DFT results

Task: estimate the SG4 result for BaAg2Pd (space group Cmcm) (-1.6% biaxial strain in the (100) plane).
Answer: mean atomic volume 23 Å^3/atom

Task: estimate the SOGGA result for Zr2Ti2Hg (space group Cmmm, orthorhombic).
Answer: mean atomic volume 19 Å^3/atom

Task: estimate the rev-vdW-DF2 result for IrTeF (space group P3m1, trigonal).
Answer: mean atomic volume 19 Å^3/atom

Q: What does mBEEF give for ScPd2Sb (space group Fm-3m, cubic)?
A: The mean atomic volume is 17 Å^3/atom.

Q: What does rev-vdW-DF2 give for PtNb2Te6 (space group C2/m, monoclinic) (under 2 GPa pressure)?
A: The mean atomic volume is 25 Å^3/atom.

Q: What does BEEF-vdW give for Zr4CrN5 (space group R-3m, rhombohedral)?
A: The mean atomic volume is 11 Å^3/atom.

Q: What does MACE-MPA-0 (machine-learned potential) give for Cs2HfO3 (space group P21/c, monoclinic)?
A: The mean atomic volume is 27 Å^3/atom.

Task: estimate the r2SCAN result for Ba6NiCu (space group P-31c, trigonal).
Answer: mean atomic volume 50 Å^3/atom

Task: estimate the PBEsol result for Rb2MgMnF6 (space group Fm-3m, cubic) (magnetic ordering: ferromagnetic).
Answer: mean atomic volume 14 Å^3/atom

Q: What does PBEsol give for Ti5Ni3 (space group P4/mmm) (-2.4% biaxial strain in the (001) plane)?
A: The mean atomic volume is 14 Å^3/atom.

Measurements on unstrained Ca4TiN4 (P-1) find a volume of 15.77 Å³/atom (diffraction).
Q: What does PBEsol give for Ca4TiN4 (space group P-1, triclinic) (uniaxial strain ε = -1% along [001])?
A: The mean atomic volume is 15 Å^3/atom.

Q: What does r2SCAN+rVV10 give for Au4AgGa (space group Cmmm)?
A: The mean atomic volume is 17 Å^3/atom.

Q: What does PET-OMAD-S (machine-learned potential) give for Be3CdZn3S7 (space group R3m, rhombohedral)?
A: The mean atomic volume is 18 Å^3/atom.

Q: What does PBEsol give for SnB2O3F2 (space group P31m, trigonal)?
A: The mean atomic volume is 10 Å^3/atom.

Task: estimate the r2SCAN result for In3Ga2N5 (space group C2/m, monoclinic).
Answer: mean atomic volume 11 Å^3/atom

Q: What does r2SCAN+SOC give for Pb2CdSnTe4 (space group R-3m)?
A: The mean atomic volume is 32 Å^3/atom.